SevenNet-0 (machine-learned potential) predicts that Pb3PtSe2Te2 (Pm, no. 6) has a bulk modulus of 29 GPa.
r2SCAN+rVV10 gives CrN (I4/mmm) (+2% uniaxial strain along [001]) a largest spin moment on one atom of 2.564 μB. In the lab, unstrained CrN (orthorhombic antiferromagnetic, Pnma) shows an ordered moment of 2.36 μB (for Cr, neutron diffraction).
SevenNet-l3i5 (machine-learned potential) predicts that GaZnPS (R3m, no. 160) (-1% isotropic strain within the (0001) plane) has a volume of 20.3 Å³/atom.
HSE06@PBE gives WMo3S8 (P-6m2) (-0.75% uniaxial strain along [11-20]) a calculated smallest direct gap of 2.300 eV.
DFT-PBEsol predicts that ZrSi2N4 (R3m, no. 160) (remark: doubtful) has a hole mass (harmonic mean over directions) of 0.930 m_e.
rev-vdW-DF2 gives 1T-PtSe2 (under uniaxial strain of +1% in the [0001] direction) a lowest optical phonon at the zone centre (negative if imaginary) of 163.4 cm⁻¹.
DFT-r2SCAN predicts that Al2GaLuO6 (R3, no. 146) has a volume of 9.9 Å³/atom.
optB88-vdW predicts that α′-Ag3In (Pm-3m) has a bulk modulus of 83 GPa.
DFT-PBE gives HfGe2SiO8 (C2, no. 5) a calculated band gap of 4.16 eV.
MACE-MPA-0 (machine-learned potential) predicts that FePtPdNi (Pmm2) has a volume of 13.8 Å³/atom.
HSE06@PBE predicts that ZrSSe (C2/m, no. 12) (under uniaxial strain of +1.5% in the [010] direction) has a calculated smallest direct gap of 1.378 eV.
DFT-PBE predicts that PtK2C2 (P-3m1, no. 164) (remark: doubtful) has a mean electronic relative permittivity of 8.476 and a long-wavelength refractive index (mean over directions) of 2.911.
DFT (LDA) predicts that omega-Ti (remark: without LO-TO splitting) has a highest zone-center phonon of 223 cm-1.
DFT-PBE predicts that Be (P63/mmc, no. 194) has a bulk modulus of 139 GPa. Experiment gives Be (P63/mmc) a bulk modulus of 114 GPa (hcp, single crystal, 300 K, single-crystal XRD under compression).
DFT-HSE06 predicts that Cr2LiNaF8 (Immm, no. 71) has a magnetic moment of 0.50 μB/atom.
GW (G0W0 from PBE) gives Ga3InAs4 (P-43m, no. 215) a calculated band gap of 0.87 eV. Experiment gives In0.25Ga0.75As (alloy, F-43m) a band gap of 1.18 eV (film, strained on GaAs, optical measurement).